ordered In0.5Ga0.5S (P6_3mc), using the InGaSe2 cell parameters
functional: r2SCAN+rVV10
computed E_gap: 0.97 eV

rock-salt ScN (Fm-3m), at 5 GPa
functional: PBEsol
computed E_gap: 0.00 eV
expt.: ScN (rock salt, Fm-3m) at ambient pressure: band gap 1.2 eV (ARPES)

rock-salt ZnO (Fm-3m), +2% uniaxial strain along [110]
functional: PBE0@PBE
computed E_gap: 3.31 eV
expt.: unstrained ZnO (phase not stated): band gap 3.37 eV (direct, bulk, approximate)

Y2ScAlN4 (P2/m)
functional: HSE03
computed E_gap: 1.07 eV

Sc2TaVO8 (I-4), +3% biaxial strain in the (001) plane
functional: PBEsol
computed E_gap: 2.43 eV

CsLiNb2O6 (R3)
functional: HSE06@PBE
computed E_gap: 5.91 eV

HfZrCSe (R3m), -1.2% biaxial strain in the (0001) plane
functional: WC
computed E_gap: 0.00 eV

thallium chloride (TlCl) (Fm-3m)
functional: PBE
computed E_gap: 2.56 eV
expt.: TlCl (CsCl structure, Pm-3m): band gap 3.25 eV (4.2 K, indirect, X6+ to R6-)

4H-silicon carbide (P6_3mc)
functional: HSE06
computed E_gap: 3.19 eV
expt.: band gap 3.2 eV (4H, 298 K)

scandium(III) selenide (Sc2Se3) (Pnma), +2% equibiaxial strain in (100)
functional: PBE
computed E_gap: 0.30 eV
expt.: unstrained Sc2Se3 (Fddd): band gap 2.13 eV

Na2KInF6 (Fm-3m)
functional: PBE0@PBE
computed E_gap: 7.27 eV

Ti2Co2NiSi4 (P3m1), +1.5% equibiaxial strain in (11-20)
functional: PBE
computed E_gap: 0.00 eV

CdSe5 (Pmn2_1)
functional: HSE06@PBE
computed E_gap: 1.05 eV

ordered AlP0.5As0.5 (R3m), +4.5% (0001) biaxial strain, out-of-plane dimension fixed
functional: HSE06@PBE
computed E_gap: 2.09 eV

CuBiBr4 (R-3m)
functional: PBEsol0
computed E_gap: 2.24 eV

GaSn2N (P6_3/mmc)
functional: WC
computed E_gap: 0.00 eV

MgCdNF (P3m1)
functional: LDA
computed E_gap: 0.00 eV

Co2CuPtAl4 (P1), uniaxially strained by +0.8% along [001]
functional: PBEsol
computed E_gap: 0.00 eV

LaBiFe2O6 (R3), -4.5% equibiaxial strain in (11-20)
functional: TPSS
computed E_gap: 0.65 eV
expt.: unstrained LaBiFe2O6 (orthorhombic perovskite, Pnma): band gap 2.17 eV (ceramic, UV-Vis-NIR diffuse reflectance)

ordered SnS0.5Se0.5 (Pmm2), uniaxial [001] strain of +1.5%, laterally clamped
functional: PBE
computed E_gap: 0.00 eV

Ga2Al3P4As (R3m)
functional: SCAN
computed E_gap: 1.78 eV

AlCu (R-3m), uniaxial [0001] strain of +1.5%, laterally clamped
functional: AM05
computed E_gap: 0.00 eV
expt.: unstrained AlCu (C2/m): band gap 0 eV (metallic, no gap)

TlGaSSe (P-6m2), +3% uniaxial strain along [11-20]
functional: r2SCAN
remark: doubtful: so small a gap may close between the k-points
computed E_gap: 0.05 eV

Ag2In2SeTe3 (C2), +1.2% equibiaxial strain in (001)
functional: B3LYP
computed E_gap: 1.25 eV